orthorhombic SiOS (No. 62) | rev-vdW-DF2 | formation enthalpy -1.73 eV atom⁻¹
tetragonal OsTa$_{2}$ (No. 139) | r2SCAN meta-GGA | formation enthalpy -0.35 eV atom⁻¹
cubic FeZrSb (No. 216) | r2SCAN meta-GGA | formation enthalpy -0.42 eV atom⁻¹
tetragonal thallium monosulfide (No. 140) | r²SCAN+rVV10 | formation enthalpy -0.33 eV atom⁻¹ [experimental value: formation enthalpy = -52.72 kJ/mol (298 K)]
trigonal Rh$_{2}$BiTe$_{3}$ (No. 164) | r²SCAN+D4 | formation enthalpy -0.39 eV atom⁻¹
orthorhombic triboron silicide (No. 74) | HSE06 hybrid DFT | formation enthalpy -0.04 eV atom⁻¹
trigonal Au$_{2}$Hf$_{3}$N$_{2}$ (No. 156) | r2SCAN meta-GGA | formation enthalpy -1.10 eV atom⁻¹
monoclinic SnTiAl$_{7}$Ba$_{16}$Sb$_{7}$S$_{40}$ (No. 8) | HSEsol | formation enthalpy -1.59 eV atom⁻¹
orthorhombic Re$_{2}$MoAs$_{7}$ (No. 42) | r²SCAN+rVV10 | formation enthalpy -0.22 eV atom⁻¹
orthorhombic VMg$_{2}$N$_{3}$ (No. 36) | r²SCAN+rVV10 | formation enthalpy -1.21 eV atom⁻¹
cubic potassium bismuthate (No. 201) | r²SCAN+rVV10 | formation enthalpy -1.34 eV atom⁻¹
vulcanite cupric telluride (No. 59) | r²SCAN+rVV10 | formation enthalpy -0.07 eV atom⁻¹ [experimental value: formation enthalpy = -23.6 kJ/mol, or -0.1223 eV/atom (powder, 298 K, emf)]